Q: What does MACE-MPA-0+D3(BJ) (machine-learned potential) give for a 2D sheet of MgZnPI (+1% in-plane uniaxial strain perpendicular to the shortest lattice vector) (remark: without LO-TO splitting)?
A: The ω_max(Γ) is 380 1/cm.

Q: What does PET-OMat-S (machine-learned potential) give for Fe2PdNiB2 (Cm, no. 8)?
A: The polycrystalline shear modulus in the Voigt-Reuss-Hill approximation is 74.87 GPa, the Young's modulus E in the Hill approximation is 197.9 GPa, the Hill-averaged Poisson ratio is 0.321, the longitudinal wave speed cL in a polycrystal is 5.809 km/s, the transverse wave speed cT in a polycrystalline solid is 2.980 km/s and the ΘD (elastic) is 464.4 K.

Task: estimate the DFT-PBEsol result for YAg2B2C (I4/mmm, no. 139).
Answer: c33 267.8 GPa, c44 34.90 GPa, intraband plasma frequency ωp (isotropic average) 4.961 eV, basal-plane Drude plasma energy ħω_p 5.088 eV, intraband plasma frequency ωp (E ∥ c) 4.696 eV and directionally averaged resistivity–mean free path product 14.56 10⁻¹⁶ Ω m²

Q: What does optB86b-vdW give for Co4AgCu3 (I4/mmm, no. 139)?
A: The magnetic moment per atom is 0.85 μB per atom.

Q: What does PBE+U give for Sr7FeIr2O12 (R32)?
A: The magnetic moment per atom is 0.18 μB per atom.

Q: What does DFT-PBEsol give for ScAlNb2O8 (C222) (+2.4% biaxial strain in the (010) plane)?
A: The strain energy per atom is 13.29 meV/atom and the mean in-plane normal stress in the tension-positive convention is 7.410 GPa.

Task: estimate the DFT-PBEsol result for W2Mo3 (C2/m) (+1.5% uniaxial strain along [100]).
Answer: DOS within ~0.2 eV of EF 0.549 states/eV per atom, strain energy per atom 4.189 meV/atom and uniaxial tensile stress (negative in compression) 5.802 GPa

Q: What does GFN1-xTB (tight binding) give for SiSn (P6_3mc, no. 186)?
A: The polycrystalline shear modulus in the Voigt-Reuss-Hill approximation is 22.25 GPa, the Young's modulus E in the Hill approximation is 59.76 GPa, the ΔE (vs. Pmm2 phase) is 135.8 meV/atom, the Hill-averaged Poisson ratio is 0.343, the Vickers hardness predicted by an empirical model is 3.360 GPa and the longitudinal wave speed cL in a polycrystal is 4.581 km/s.

Q: What does DFT-PBEsol give for a sheet of GeBiSbTe4 (+3% uniaxial strain along a shortest lattice vector) (remark: doubtful)?
A: The ionization energy is 4.66 eV.

Q: What does MACE-MPA-0+D3(BJ) (machine-learned potential) give for LaPIn2O6 (P-3m1, no. 164)?
A: The polycrystalline shear modulus in the Voigt-Reuss-Hill approximation is 38.79 GPa, the Young's modulus E in the Hill approximation is 105.4 GPa, the c11 is 187.1 GPa, the c12 is 130.2 GPa, the c13 is 85.84 GPa and the c33 is 156.9 GPa.

Task: estimate the DFT-PBE result for MnFe2Pt4Ni5 (P4mm, no. 99) (+3% uniaxial deformation along [001]).
Answer: DOS within ~0.4 eV of EF 0.845 states/eV per atom, spin polarisation near the Fermi level -34.57 % and largest local spin magnetic moment μ_spin 3.388 Bohr magnetons

Task: estimate the DFT (r2SCAN) result for GeSiO4 (P321, no. 150) (ordered, space group P321, 62% unlike pairs).
Answer: atomic volume 16.6 A^3/atom

Q: What does PET-OMat-S (machine-learned potential) give for Hg3SeTe2 (P-3m1, no. 164)?
A: The atomic volume is 27.6 A^3/atom.

Task: estimate the PET-OMat-S (machine-learned potential) result for Ni2HgSn (P-3m1).
Answer: atomic volume 17.5 A^3/atom

Q: What does DFT-PBEsol give for NbMo3 (Cmmm) (+2% uniaxial strain along [010])?
A: The atomic volume is 15.9 A^3/atom.

Task: estimate the DFT-PBEsol result for a 2D sheet of PbSe.
Answer: average electron effective mass 0.11 m0

Task: estimate the PBE0@PBE result for HfSnSi2O8 (I-4m2, no. 119).
Answer: calculated smallest valence-to-conduction band gap at the same k-point 5.521 eV

As measured, GeSe (Pnma) has a volume of 22.91 Å³/atom (diffraction).
Task: estimate the DFT (r2SCAN) result for rock-salt GeSe (Fm-3m, no. 225).
Answer: atomic volume 22.1 A^3/atom

Q: What does SevenNet-0+D3(BJ) (machine-learned potential) give for Bi2Te2Se (R-3m, no. 166) (-4.5% biaxial (0001) strain at constant perpendicular cell length)?
A: The strain energy per atom is 42.68 meV/atom and the mean in-plane normal stress in the tension-positive convention is -5.380 GPa.

Experimentally, unstrained SnS2 (CdI2 type, P-3m1) has a smallest direct gap of 2.88 eV (single crystal, forbidden direct transitions, optical absorption).
Q: What does GW (G0W0 from PBE) give for 1T-SnS2 (sheared by +3.6% between the [1-100] and [0001] axes)?
A: The calculated smallest valence-to-conduction band gap at the same k-point is 2.479 eV.

Task: estimate the HSE06@PBE result for AuSbTe2O8 (P2).
Answer: calculated energy gap 1.57 eV

Q: What does PBE+D3(BJ) give for WNbSe4 (P-3m1, no. 164)?
A: The calculated energy gap is 0.00 eV.

Task: estimate the DFT-PBEsol result for In4AlGa3P6As2 (Pm).
Answer: calculated smallest valence-to-conduction band gap at the same k-point 0.198 eV

Task: estimate the rSCAN result for BiAs (R3m, no. 160).
Answer: atomic volume 28.7 A^3/atom

Task: estimate the PBEsol+U result for CaBaTi2O6 (P4/mmm, no. 123).
Answer: average electron effective mass 0.60 m0

Q: What does PET-MAD-S 1.6 (machine-learned potential) give for VHfSiN (R3m, no. 160)?
A: The lowest Γ-point phonon frequency excluding acoustic modes (imaginary reported as negative) is 153.8 1/cm.

Q: What does PBE+D3(BJ) give for Ga4SeS3 (P3m1) (+1.5% biaxial strain in the (0001) plane) (remark: without LO-TO splitting)?
A: The ω_max(Γ) is 340 1/cm.

Q: What does DFT (LDA) give for LuNbP2I2 (Pm, no. 6) (+4.5% biaxial (100) strain at constant perpendicular cell length)?
A: The calculated energy gap is 0.96 eV.

Q: What does HSE06@PBE give for a 2D sheet of GaTe (biaxial in-plane strain ε = +2.4%)?
A: The calculated energy gap is 1.99 eV.

Q: What does rSCAN give for Pt2ZnAg (P4/mmm) (-3% biaxial strain in the (001) plane) (remark: doubtful)?
A: The DOS within ~0.2 eV of EF is 0.465 states/eV per atom and the average electron speed at the Fermi level is 5.693 10⁵ m/s.

Q: What does DFT-PBEsol give for 2H-CuAlO2 (P63/mmc) (+2% biaxial strain in the (0001) plane) (remark: doubtful)?
A: The mean in-plane normal stress in the tension-positive convention is 6.327 GPa.

Q: What does DFT-PBE give for GeSb2Se4 (I-4m2, no. 119) (under 0.5 GPa pressure)?
A: The atomic volume is 26.8 A^3/atom.